DFT results

r2SCAN run on orthorhombic PdBi2O4 in Pbca finished: calculated least direct gap with spin-orbit coupling = 1.28 eV
r²SCAN+rVV10 run on Cs3Rb2AuBi2 in R-3m finished: calculated least direct gap with spin-orbit coupling = 0.98 eV
r²SCAN+rVV10 run on trigonal Hg2CuRb3Cl8 in P-3m1 finished: calculated least direct gap with spin-orbit coupling = 0.57 eV
r²SCAN+rVV10 run on monoclinic HfMgK2Te4 in P2/m finished: calculated least direct gap with spin-orbit coupling = 0.43 eV
r²SCAN+rVV10 run on triclinic C32H16GeI2N8 in P-1 finished: calculated least direct gap with spin-orbit coupling = 1.16 eV
r²SCAN+rVV10 run on monoclinic SnTlAsSe3 in P21/m finished: calculated least direct gap with spin-orbit coupling = 0.35 eV
r²SCAN+rVV10 run on orthorhombic Cs6Po2Se in Immm finished: calculated least direct gap with spin-orbit coupling = 1.44 eV
r²SCAN+rVV10 run on orthorhombic AuAgBaTe2 in Cmme finished: calculated least direct gap with spin-orbit coupling = 0.89 eV
r²SCAN+rVV10 run on trigonal Bi2Cs3I3Cl6 in P-3m1 finished: calculated least direct gap with spin-orbit coupling = 1.72 eV
r2SCAN run on trigonal ZnSb2O6 in P-31m finished: calculated least direct gap with spin-orbit coupling = 2.50 eV; vs experiment: ZnSb2O6 (P42/mnm): band gap 3.31 eV (single crystal, 295 K, UV-vis absorption edge)
r²SCAN+rVV10 run on HgI3 in C2 finished: calculated least direct gap with spin-orbit coupling = 1.66 eV
r2SCAN run on cubic NpYRb2O6 in Fm-3m finished: calculated least direct gap with spin-orbit coupling = 1.08 eV
r²SCAN+rVV10 run on orange HgI2 in P42/nmc finished: calculated least direct gap with spin-orbit coupling = 1.32 eV; vs experiment: HgI2 (tetragonal, P42/nmc): band gap 2.13 eV (300 K, direct)
r2SCAN run on orthorhombic ScCuSrTeS2 in Cmcm finished: calculated least direct gap with spin-orbit coupling = 0.46 eV
r²SCAN+rVV10 run on triclinic C18H14F4I2N2S2 in P-1 finished: calculated least direct gap with spin-orbit coupling = 3.74 eV
r²SCAN+rVV10 run on monoclinic Tl2RbSeF in P21/m finished: calculated least direct gap with spin-orbit coupling = 1.22 eV
r²SCAN+rVV10 run on monoclinic OsY4Cl4 in C2/c finished: calculated least direct gap with spin-orbit coupling = 0.79 eV
r2SCAN run on monoclinic SnBiF7 in P21/c finished: calculated least direct gap with spin-orbit coupling = 4.20 eV
r²SCAN+rVV10 run on monoclinic HgPoI in C2/m finished: calculated least direct gap with spin-orbit coupling = 0.52 eV
r²SCAN+rVV10 run on Cs2HfCl2F4 in C2/m finished: calculated least direct gap with spin-orbit coupling = 6.21 eV
r2SCAN run on monoclinic AlScBi2O6 in P21/c finished: calculated least direct gap with spin-orbit coupling = 2.64 eV
r²SCAN+rVV10 run on rhombohedral Bi2PbTe2Se2 in R-3m finished: calculated least direct gap with spin-orbit coupling = 0.17 eV
r²SCAN+rVV10 run on Tl2BaCeCl8 in Pmmm finished: calculated least direct gap with spin-orbit coupling = 0.39 eV
r2SCAN run on Hg3O2F2 in P21/c finished: calculated least direct gap with spin-orbit coupling = 0.66 eV
r²SCAN+rVV10 run on monoclinic Hg2BaRb2S4 in C2/m finished: calculated least direct gap with spin-orbit coupling = 1.41 eV
r²SCAN+rVV10 run on Sr2Ag2US6 in C2/m finished: calculated least direct gap with spin-orbit coupling = 0.36 eV
r2SCAN run on monoclinic NaGeTaO5 in C2/c finished: calculated least direct gap with spin-orbit coupling = 4.03 eV
r²SCAN+rVV10 run on trigonal ordered W0.5Mo0.5Se2 in P-3m1 finished: calculated least direct gap with spin-orbit coupling = 1.13 eV; vs experiment: W0.5Mo0.5Se2 (alloy, P63/mmc): smallest direct gap 1.6 eV (80 K, reflectance)
r²SCAN+rVV10 run on monoclinic PaTlNa2Te4 in P2/m finished: calculated least direct gap with spin-orbit coupling = 0.47 eV
r²SCAN+rVV10 run on monoclinic In2Te3 in P21/c finished: calculated least direct gap with spin-orbit coupling = 1.01 eV; vs experiment: In2Te3 (F-43m): smallest direct gap 1.14 eV (298 K)
r2SCAN run on trigonal YPbLiF6 in P-31c finished: calculated least direct gap with spin-orbit coupling = 5.24 eV
r²SCAN+rVV10 run on monoclinic TaBr5 in C2/m finished: calculated least direct gap with spin-orbit coupling = 2.15 eV